{"formula": "CeTi₂O₆", "sg": "P3̄1m", "case": "(112̄0) surface plane, 7.6 Å slab", "xc": "r²SCAN+rVV10", "VBM depth below vacuum [eV]": 7.1}
{"formula": "Pt3AgGa2", "sg": "P4/mmm", "case": "(110) surface, 4.0 Å film", "xc": "r2SCAN", "mean nearest-neighbour (NN) spacing [Å]": 2.540, "film thickness (nucleus to nucleus) [Å]": 2.587, "minimum interatomic distance [Å]": 2.494}
{"formula": "Rb₄AuBr₃", "sg": "Cmmm", "case": "neutral Au vacancy, 32-atom host supercell", "xc": "PBEsol+D3(BJ)", "total magnetization of the cell [μB]": 0.997, "maximum local spin moment [μB]": 0.109}
{"formula": "Sc₄IrNiCu₂", "sg": "R3̄m", "case": "neutral Sc on the Cu site, 32 atoms per supercell, pure elements as reference", "xc": "PET-OMAD-S (machine-learned potential)", "formation energy E_f [eV]": 1.3}
{"formula": "ordered Hf₀.₇₅Ti₀.₂₅SSe", "case": "Cl on the S site (site 4 of 4) in a sheet, 1/12 substitution", "xc": "r²SCAN+rVV10", "WF [eV]": 5.2}
{"formula": "Mn₂Fe₃Co₂", "case": "slab model of the (110) surface, thickness t ≈ 11 Å (ordered-cell indices)", "xc": "PBEsol", "a-axis length [Å]": 2.409, "b lattice parameter [Å]": 8.293, "mean nearest-neighbour (NN) spacing [Å]": 2.343, "geometric thickness (center to center of the outermost atoms) [Å]": 10.60}
{"formula": "Na₂Li₂HfO₄", "sg": "C2/m", "case": "neutral Na vacancy, 27-atom host supercell", "xc": "HSE06", "calculated largest spacing between adjacent energy levels near the Fermi level [eV]": 4.143, "calculated HOMO-LUMO gap [eV]": 0.618, "total magnetization of the cell [μB]": 1, "maximum local spin moment [μB]": 0.361}
{"formula": "ScSe2", "case": "neutral Se vacancy (4-fold site) in a sheet, 36-atom cell", "xc": "HISS", "calculated largest spacing between adjacent energy levels near the Fermi level [eV]": 2.870, "calculated HOMO-LUMO gap [eV]": 2.870}
{"formula": "Sr2Ni3", "case": "(100) film, about 8 Å thick, with Ba for the outermost Sr", "xc": "r2SCAN", "remark": "doubtful: the cell isn't fully relaxed", "mean density of states in a window of roughly ±0.2 eV centred on EF [states/eV per atom]": 0.663, "spin polarization near EF [%]": -61.24, "maximum local spin moment [μB]": 0.397}
{"formula": "Co₆Pd", "sg": "I4/mmm", "case": "(100) surface plane, 6.3 Å slab", "xc": "N12", "remark": "doubtful: it includes the strain energy of another functional's geometry", "surface formation energy [J/m2]": 2.4}
{"formula": "SrCaSSe", "sg": "R3m", "case": "neutral Sr vacancy, 28-atom cell, from the pure elements", "xc": "r2SCAN", "formation energy E_f [eV]": 7.5}
{"formula": "ZrTiCu", "sg": "I4mm", "case": "(110) surface plane, 8.6 Å slab", "xc": "r2SCAN", "WF [eV]": 3.9}
{"formula": "AuInSn", "sg": "F4̄3m", "xc": "r2SCAN", "a-axis length [Å]": 6.632}
{"formula": "CrB-type ScSi", "sg": "Cmcm", "case": "Ir substituting for Si, 1 in 14", "xc": "HSE06", "mean density of states in a window of roughly ±0.4 eV centred on EF [states/eV per atom]": 0.443}
{"formula": "HgPb₂Br₄", "sg": "C2/m", "case": "(001) surface plane, 21.7 Å slab", "xc": "HSE12s", "electron affinity χ [eV]": 4.5}
{"formula": "chalcopyrite CdGeAs₂", "sg": "I4̄2d", "case": "Zn on the Cd site, 1/10 substitution", "xc": "HSE06", "substitution energy E_sub [eV]": -0.2}
{"formula": "YRuO3", "sg": "Pnma", "case": "(100) surface, 11.6 Å film", "xc": "PBEsol", "calculated bandgap [eV]": 0.0, "experiment": "bulk YRuO3 (Pnma): band gap 0.07 eV (temperature dependence of resistivity)"}
{"formula": "AlZn₅SeTe₅", "sg": "P1", "case": "widely separated impurity pair", "xc": "r2SCAN", "shortest Al···Al pair distance d_min [Å]": 7.341}
{"formula": "ordered Hf₀.₂₅Zr₀.₇₅Sb₀.₅P₀.₅", "sg": "P3m1", "xc": "HSE06", "mean density of states in a window of roughly ±0.4 eV centred on EF [states/eV per atom]": 0.222}
{"formula": "Ta₃Pd", "sg": "Pm3̄n", "case": "neutral Pd vacancy, 32-atom cell, Pd-rich growth conditions", "xc": "r²SCAN+SOC", "remark": "doubtful: it includes the strain energy of another functional's geometry", "formation energy E_f [eV]": 4.1}
{"formula": "Ba₄BiP", "sg": "P4/mmm", "case": "neutral Bi on the Ba site, 24-atom host supercell", "xc": "r2SCAN", "mean density of states in a window of roughly ±0.4 eV centred on EF [states/eV per atom]": 0.507}
{"formula": "K₂N₂Cl", "sg": "C2/m", "case": "(010) surface plane, 12.6 Å slab", "xc": "v2-sregTM", "WF [eV]": 1.7}
{"formula": "Nb₅Te", "sg": "Cmmm", "case": "(010) surface plane, 20.6 Å slab", "xc": "HSE06", "WF [eV]": 5.0}
{"formula": "LaTaO₄", "sg": "I4₁/a", "case": "(001) surface plane, 5.7 Å slab", "xc": "PBEsol", "electron affinity χ [eV]": 2.4}